According to DFT-PBEsol, PdPtSbPb in P3m1 has a ΔEf of -0.4 eV atom⁻¹.
According to HSE06@PBE, Ta3NbO10 in Pm (+1.5% shear strain between [100] and [001]) has a calculated energy gap of 4.0 eV.
At the DFT-PBEsol level, iron(II,III) oxide (Fe3O4) in F-43m shows a volume per atom of 10 Å³/atom. As measured, it has a volume of 10.56 Å³/atom (diffraction).
According to DFT-PBEsol, Ca3BiPO8 in R3m has a volume per atom of 14 Å³/atom.